Simulation summary

Q: What does r²SCAN give for Ba1 Rh3 Zn2 (space group P6/mmm) ((0001) in-plane biaxial strain of -2.4%)?
A: The average volume per atom is 17.5 A^3/atom.

Measurements on Ge1 S1 (Pnma) find a volume of 20.48 Å³/atom (diffraction).
Task: estimate the r2SCAN+rVV10 result for Ge1 S1 (space group P21/m).
Answer: average volume per atom 21.4 A^3/atom

Q: What does MACE-MPA-0 (machine-learned potential) give for Ag1 Al1 Cu2 Ni12 (space group P-1) ((010) in-plane biaxial strain of -1.5%)?
A: The average volume per atom is 11.4 A^3/atom.

When C2H5N11O2 (P-1) at ambient pressure is measured, the volume is 10.44 Å³/atom (153 K, diffraction).
Q: What does HSE06+D3 give for C2H5N11O2 (space group P-1) (P = 1.5 GPa)?
A: The average volume per atom is 9.7 A^3/atom.